DFT results

Q: What does r2SCAN meta-GGA give for Sr5Bi2OTe in P4/mmm?
A: The E_f is -1.8 eV atom⁻¹.

Q: What does DFT-LDA give for intermetallic CuIrAl10 in Pmmm?
A: The density of states within about 0.4 eV of the Fermi energy is 0.338 states/eV per atom.

Task: estimate the r2SCAN+SOC result for Zr3Pd4In2 in P-3m1 (at 9 GPa).
Answer: density of states within about 0.2 eV of the Fermi energy 0.473 states/eV per atom

Q: What does PBEsol+DMFT give for Fe7Ga3 in C2/m?
A: The largest local d moment surviving at long times in the paramagnet is 1.886 μ_B and the largest instantaneous d-shell moment m_inst is 2.380 μ_B.

Q: What does HSE06 hybrid DFT give for Au8Ag2InGa in C2/m (Immm order)?
A: The density of states within about 0.4 eV of the Fermi energy is 0.247 states/eV per atom.

Task: estimate the PET-OMat-S (machine-learned potential) result for intermetallic Ru3NiAl4 in Cmmm (remark: without LO-TO splitting).
Answer: maximum zone-center phonon frequency (no LO-TO splitting) 391 1/cm

Q: What does PET-OMat-S (machine-learned potential) give for intermetallic LaZn4Ga2 in Cmmm?
A: The bulk modulus K is 69 GPa.

Q: What does GGA-PBEsol give for titanium vanadium oxide (TiVO4) in I-4m2 (-0.75% biaxial strain parallel to (001))?
A: The net magnetization is 0.2 μB/atom.

Task: estimate the PET-OMAD-S+D3(BJ) (machine-learned potential) result for ordered InSe0.5S0.5 in P-3m1.
Answer: E_f -0.5 eV atom⁻¹

Task: estimate the BLYP+D3 result for Na2MgGeS4 in I-42m.
Answer: mh* (harmonic average over directions) 1.135 mₑ, Voigt–Reuss–Hill shear modulus 12.60 GPa, Young's modulus (Voigt–Reuss–Hill average) 33.43 GPa, elastic stiffness constant C11 44.13 GPa and elastic stiffness constant C12 31.64 GPa

Q: What does GGA-PBEsol give for Pb4SSe2Te in Cmmm?
A: The relative energy E_rel (reference: P2/m ordering) is -16.27 meV atom⁻¹.

Task: estimate the PBEsol+D3(BJ) result for Ca6Cd2N in Fm-3m (+0.5% biaxial strain in the (111) plane).
Answer: density of states within about 0.2 eV of the Fermi energy 0.833 states/eV per atom

Task: estimate the EAM (force field) result for intermetallic Pt2Cu7 in P-31m (remark: without LO-TO splitting).
Answer: maximum zone-center phonon frequency (no LO-TO splitting) 254 1/cm

Q: What does r2SCAN meta-GGA give for manganese boride (Mn3B4) in Immm (pressurized to 8 GPa)?
A: The a-axis lattice constant is 2.920 Å, the lattice constant b is 2.964 Å, the c-axis length is 12.76 Å, the crystallographic density Dx is 6.258 g/cm^3, the mean nearest-neighbour (NN) spacing is 1.917 Å and the smallest first-neighbour distance of manganese is 2.140 Å.
In experiments on Mn3B4 (Immm), a = 2.96, b = 3.032, c = 12.86 Å (diffraction, on the paper's own axes). In experiments on Mn3B4 (Ta3B4 type, Immm) at ambient pressure, the density is 5.9 g/cm³ (directly measured, not X-ray, direct density measurement).

Q: What does rVV10 give for molybdenum disulphide in P-6m2 ((0001) plane strained biaxially by +3%, remaining dimensions unchanged)?
A: The calculated energy gap is 0.6 eV.

Task: estimate the SCAN result for intermetallic LuTiZr6 in P-6m2 (remark: doubtful: it includes the strain energy of another functional's geometry).
Answer: E_f 0.0 eV atom⁻¹

Q: What does HSE06 hybrid DFT give for ordered RbSr0.5Ca0.5As0.5P0.5 in Pm (uniaxially strained by -1.5% along [100])?
A: The volume per atom is 36 Å^3/atom.

Q: What does r2SCAN meta-GGA give for Pb4Sn3Se2Te5 in R3m?
A: The a-axis lattice constant is 4.499 Å, the c-axis length is 77.17 Å and the crystallographic density Dx is 7.294 g/cm^3.

Q: What does HSEsol give for strontium rhodium phosphide (SrRh4P3) in P4/mmm?
A: The calculated energy gap is 0.0 eV.

Q: What does MACE-MPA-0 (machine-learned potential) give for GdSc2ZnN in P4/mmm (at 5 GPa)?
A: The volume per atom is 18 Å^3/atom.

Q: What does HSE06+D3 give for La2Te2S in R-3m?
A: The calculated energy gap is 1.7 eV.

Q: What does GGA-PBEsol give for ZrSi6C3Ge4 in Cm?
A: The density of states within about 0.4 eV of the Fermi energy is 0.235 states/eV per atom.

Task: estimate the evGW@r2SCAN result for PbCl2F in I4/mmm.
Answer: calculated minimum vertical band gap 3.572 eV

Task: estimate the r2SCAN+D3(BJ) result for C10H12P2 in P-1.
Answer: calculated minimum vertical band gap 2.849 eV